DFT results

An isolated sheet of Cr1 In1 S3 was studied in r2SCAN+rVV10, where its theoretical widest band gap in the vicinity of the Fermi level equals 1.589 eV and its theoretical HOMO-LUMO energy gap ΔEHL equals 1.589 eV.
Zn_Ag (3-fold site) in Ag1 O3 Te1 [P2_1/m] (12.5% Zn) was studied in HSE06 hybrid DFT, where its theoretical widest band gap in the vicinity of the Fermi level equals 2.336 eV and its theoretical HOMO-LUMO energy gap ΔEHL equals 0.000 eV.
Within HSE06 hybrid DFT, a neutral K interstitial in K3CuC4N4 [R3c] (48-atom cell) is found to have a theoretical widest band gap in the vicinity of the Fermi level of 5.264 eV, a theoretical HOMO-LUMO energy gap ΔEHL of 0.000 eV, a total magnetic moment per cell of 1 Bohr magnetons and a largest local spin magnetic moment μ_spin of 0.039 Bohr magnetons.
Within CAM-B3LYP, neutral V_Se (site 3 of 3) in Cd5 Hg1 S3 Se3 [Cm] (36-atom cell) (remark: doubtful: the k-points may have missed a band edge, or a crossing of bands) is found to have a theoretical widest band gap in the vicinity of the Fermi level of 4.656 eV and a theoretical HOMO-LUMO energy gap ΔEHL of 4.656 eV.
Within HSE06 hybrid DFT, a neutral S interstitial in Mg2Cd3SSe4 [Cm] (30-atom cell) is found to have a theoretical widest band gap in the vicinity of the Fermi level of 2.148 eV and a theoretical HOMO-LUMO energy gap ΔEHL of 2.148 eV.
P substituting for O (site 3 of 4) in Li6Nb2O7 [P-1] (7.14% P) was studied in HSE06 hybrid DFT, where its theoretical widest band gap in the vicinity of the Fermi level equals 1.064 eV and its theoretical HOMO-LUMO energy gap ΔEHL equals 0.000 eV.
N_S in Au1 La1 S2 [Pnnm] (1 in 16) was studied in r2SCAN+D4+SOC, where its theoretical widest band gap in the vicinity of the Fermi level equals 1.771 eV and its theoretical HOMO-LUMO energy gap ΔEHL equals 0.000 eV.
Ge1 Na2 O3 [Cm] was studied in r2SCAN meta-GGA, where its theoretical widest band gap in the vicinity of the Fermi level equals 3.748 eV and its theoretical HOMO-LUMO energy gap ΔEHL equals 3.748 eV.
Ca substituting for Zr in La2Zr2O7 [Fd-3m] (1 in 8) was studied in DFT (PBEsol), where its theoretical widest band gap in the vicinity of the Fermi level equals 3.687 eV and its theoretical HOMO-LUMO energy gap ΔEHL equals 0.000 eV.
Within GW (G₀W₀@r2SCAN), Bi_Se in Cd2 Mg1 S1 Se2 [Cmc2_1] (1 in 12) (remark: doubtful) is found to have a theoretical widest band gap in the vicinity of the Fermi level of 0.751 eV and a theoretical HOMO-LUMO energy gap ΔEHL of 0.751 eV.
Within r2SCAN+rVV10, neutral V_O (site 2 of 3) in Hf3 O8 Sn1 [C2/m] (36-atom cell) is found to have a theoretical widest band gap in the vicinity of the Fermi level of 2.522 eV and a theoretical HOMO-LUMO energy gap ΔEHL of 2.522 eV.
HfVO4 [C2/m] was studied in vdW-DF2, where its theoretical widest band gap in the vicinity of the Fermi level equals 1.907 eV and its theoretical HOMO-LUMO energy gap ΔEHL equals 0.532 eV.
Within PBEsol+D3(BJ), neutral S_i in Ag1 Cd1 K1 S2 [P2/c] (30-atom cell) is found to have a theoretical widest band gap in the vicinity of the Fermi level of 1.892 eV and a theoretical HOMO-LUMO energy gap ΔEHL of 1.892 eV. Experimentally, undoped Ag1 Cd1 K1 S2 (alloy, P-3m1) has a band gap of 1.92 eV (diffuse reflectance).
Neutral V_O (site 3 of 3) in O3 P1 Tl1 [P2_1/c] (40-atom cell) was studied in RS-DDH+SOC, where its theoretical widest band gap in the vicinity of the Fermi level equals 5.946 eV and its theoretical HOMO-LUMO energy gap ΔEHL equals 5.946 eV.
Pb_Na in Cs1 Na2 S4 Ta1 [I-42m] (1 in 8) was studied in DFT-LDA, where its theoretical widest band gap in the vicinity of the Fermi level equals 1.822 eV and its theoretical HOMO-LUMO energy gap ΔEHL equals 0.153 eV.
A neutral Zn vacancy (site 2 of 6) in MgZn6Se5Te2 [R3m] (42-atom cell) was studied in HSE06 hybrid DFT (remark: doubtful: the moment doesn't fit the electron count, so bands are partly filled on this k-mesh), where its theoretical widest band gap in the vicinity of the Fermi level equals 0.655 eV, its theoretical HOMO-LUMO energy gap ΔEHL equals 0.000 eV, its total magnetic moment per cell equals 0.500 Bohr magnetons and its largest local spin magnetic moment μ_spin equals 0.123 Bohr magnetons.
Within r2SCANh, Nb_Hg in stannite Cu2HgSiTe4 (1 in 5) is found to have a theoretical widest band gap in the vicinity of the Fermi level of 0.448 eV.
Within HSE06 hybrid DFT, neutral Br_Cl in Br1 Cl2 Rb1 [R-3m] (48-atom cell) is found to have a theoretical widest band gap in the vicinity of the Fermi level of 3.557 eV and a theoretical HOMO-LUMO energy gap ΔEHL of 3.557 eV.
ordered In0.4Al0.6P [I-4m2] was studied in DD-r2SCANH, where its theoretical widest band gap in the vicinity of the Fermi level equals 2.261 eV and its theoretical HOMO-LUMO energy gap ΔEHL equals 2.261 eV.
Se_O (site 1 of 2) in O2 Si1 [Ibam] (1 in 36) was studied in r2SCAN meta-GGA (remark: doubtful: the cell isn't fully relaxed), where its theoretical widest band gap in the vicinity of the Fermi level equals 4.892 eV and its theoretical HOMO-LUMO energy gap ΔEHL equals 4.892 eV. Measurements on undoped O2 Si1 (quartz, P3121) find a band gap of 9.0 eV (approximate).
Within HSE06 hybrid DFT, In7GaSb8 [Pmm2] is found to have a theoretical widest band gap in the vicinity of the Fermi level of 0.204 eV and a theoretical HOMO-LUMO energy gap ΔEHL of 0.204 eV.
Ca_Sc (site 2 of 2) in In3 N8 Sc4 Y1 [P2/m] (1 in 12) was studied in HSE06 hybrid DFT, where its theoretical widest band gap in the vicinity of the Fermi level equals 2.215 eV and its theoretical HOMO-LUMO energy gap ΔEHL equals 0.000 eV.
Neutral V_I in Cl1 I2 Li3 [Imm2] (30-atom cell) was studied in evGW0@r2SCAN, where its theoretical widest band gap in the vicinity of the Fermi level equals 3.234 eV and its theoretical HOMO-LUMO energy gap ΔEHL equals 2.582 eV.
Ag substituting for V in TaVO5 [Pnma] (1 in 4) was studied in PBE0, where its theoretical widest band gap in the vicinity of the Fermi level equals 2.420 eV, its theoretical HOMO-LUMO energy gap ΔEHL equals 2.420 eV, its total magnetic moment per cell equals 2 Bohr magnetons and its largest local spin magnetic moment μ_spin equals 0.433 Bohr magnetons.